Calculated properties

Task: estimate the r²SCAN0 result for monoclinic KZnHgAlS4 [C2].
Answer: theoretical VBM–CBM gap 3.41 eV

Q: What does LAK give for NbMnRuIr [F-43m]?
A: The theoretical VBM–CBM gap is 0.00 eV.

Q: What does DFT-HSE06 give for rhombohedral InAl4N4As [R3m]?
A: The theoretical VBM–CBM gap is 0.00 eV.

Task: estimate the DFT-HSE06 result for tetragonal ScNb2Mn3 [P4/mmm] (at 2 GPa).
Answer: theoretical VBM–CBM gap 0.00 eV

Task: estimate the HSE12s result for hexagonal LiBa2CuBi2 [P-6m2].
Answer: theoretical VBM–CBM gap 0.53 eV

Q: What does AM05 give for trigonal TiMoCN [P31m] (on the lattice of HfMoCN)?
A: The theoretical VBM–CBM gap is 0.00 eV.

Q: What does vdW-DF3-opt1 give for rhombohedral PbZn4SSe4 [R3m]?
A: The theoretical VBM–CBM gap is 0.37 eV.

Task: estimate the DFT-r2SCAN result for hexagonal Mg3Y3AgSi2 [P-62m].
Answer: theoretical VBM–CBM gap 0.00 eV

Q: What does HSEsol give for orthorhombic In2Ga3P2As3 [Imm2]?
A: The theoretical VBM–CBM gap is 1.19 eV.

Task: estimate the GW (G₀W₀@HSE06) result for triclinic CuGeF6 [P-1] (-0.5% biaxial strain in the (001) plane).
Answer: theoretical VBM–CBM gap 8.60 eV

Q: What does mBJ give for trigonal BaSr2MgSi2O8 [P-3m1] (on the lattice of BaCa2MgSi2O8)?
A: The theoretical VBM–CBM gap is 7.16 eV.

Q: What does DFT-r2SCAN give for CuPt-type In0.5Al0.5P (-3% biaxial strain in the (0001) plane)?
A: The theoretical VBM–CBM gap is 1.29 eV.
Experimentally, In0.5Al0.5P (alloy, F-43m) has a smallest direct gap of 2.69 eV (film, 5 K).